formula	space group	system	theory	result	experiment
CoAl	Pnma	-	PBEsol+DMFT	maximum dynamically screened moment of a d shell in the paramagnetic state 0.250 μ_B; largest instantaneous d-shell magnetic moment 1.374 μ_B; quasiparticle mass enhancement 1.517	-
Pb2GaAu2	Cmc21	-	r2SCAN+SOC	theoretical E_gap 0.00 eV	-
shandite Sn2Co3S2	-	-1% biaxial strain in the (10-10) plane	PET-OMat-S (machine-learned potential)	cell volume per atom 15.6 Å³ per atom	unstrained Sn2Co3S2 (R-3m): volume = 15.54 Å³/atom (diffraction)
C7H16F3NO3S	P-1	at 1 GPa	mTASK	theoretical Eg^dir 9.718 eV	-
ordered Ba2SiN2BrI0.5Cl0.5	P1	-	HSE06	theoretical Eg^dir 3.831 eV	-
W2IrCo2Si4	P3m1	-	PET-OMat-S (machine-learned potential)	second-order elastic constant C44 74.37 GPa; Poisson's ratio νH in the Hill approximation 0.321; speed of sound (longitudinal, polycrystalline) 5.388 km/s; speed of sound (shear waves, polycrystal) 2.767 km/s; Debye temperature from elastic constants 375.0 K	-
InZnAsTe	R3m	-	PET-OMAD-S (machine-learned potential)	cell volume per atom 28.2 Å³ per atom	-
RhBaSeO6	P312	-	optPBE-vdW	net magnetization 0.11 Bohr magnetons per atom	-
PbZnMg	P63/mmc	-	PET-OMat-S (machine-learned potential)	second-order elastic constant C11 31.53 GPa; second-order elastic constant C12 64.26 GPa; second-order elastic constant C13 22.92 GPa; second-order elastic constant C33 73.84 GPa; second-order elastic constant C44 -1.71 GPa	-
Bi2Zr3YLa4Sb2	C2	-	PET-OMat-S (machine-learned potential)	bulk modulus B0 63 GPa	-
Pt3PdGe8	Pm-3m	-	LAK	refractive index n (λ = 193 nm) 2.158; extinction coefficient κ (λ = 193 nm) 2.608	-
C7H5As	Pc	-	HSE06+D3	cell volume per atom 13.0 Å³ per atom	-
PbSnCaSrTe4	P2/m	+1% uniaxial strain along [010]	PBEsol	cell volume per atom 33.5 Å³ per atom	-
Sr2MgH6	P-3m1	+2% uniaxial strain along [11-20], other dimensions held	HSE06+BSE	n_BSE(589 nm) 2.356	-
CoTi6S2	P-62m	+5.4% shear strain between [0001] and [1-100]	vdW-DF-C09	density of states within about 0.2 eV of the Fermi energy 0.703 states/eV per atom	-
Be4ZnS5	I-4m2	-	PET-OMat-S+D3(BJ) (machine-learned potential)	formation enthalpy -1.08 eV per atom	-